crystal & space group & system & measured & method & remark & result \\
\hline
wurtzite CdSe & - & at 2 GPa & CdSe (P63mc) at ambient pressure: volume = 28.05 Å³/atom (diffraction) & SevenNet-l3i5 (machine-learned potential) & - & volume per atom 28.8 Å3/atom \\
BaGa2As2 & P21/c & at 1.5 GPa & - & PBE+D3(BJ) & - & computed smallest valence-to-conduction band gap at the same k-point 1.278 eV \\
Si3N4 & I-43d & on the lattice of Ge3N4 & unstrained Si3N4 (amorphous): band gap = 5.0 eV (298 K) & PBE0@PBE & - & computed energy band gap 4.61 eV \\
Hf1 N4 Ta3 & R$\bar{3}$m & - & - & DFT (PBEsol) & - & ΔH$_f$ -1.30 eV atom⁻¹ \\
N-phase NaNbO$_3$ & - & +2.4% biaxial strain in the (0001) plane & unstrained NaNbO3 (Pbcm): band gap = 3.4 eV (photoconductivity) & GLLB-SC & - & computed energy band gap 4.88 eV \\
O10 Ta3 V1 & P$\bar{4}$ & - & - & PET-MAD-S 1.6 (machine-learned potential) & - & G$_{VRH}$ 49.74 GPa; VRH-averaged elastic modulus E 116.4 GPa; second-order elastic constant C$_{11}$ 139.0 GPa; second-order elastic constant C$_{12}$ -2.20 GPa; second-order elastic constant C$_{13}$ 29.99 GPa; second-order elastic constant C$_{33}$ 139.2 GPa \\
Al1 F4 Rb1 & P4/mmm & - & - & PW91 & doubtful: it includes the strain energy of another functional's geometry & ΔH$_f$ -3.39 eV atom⁻¹ \\
Bi1 Hg1 N1 Si1 & P3m1 & - & - & DFT (PBEsol) & - & computed energy band gap 0.00 eV \\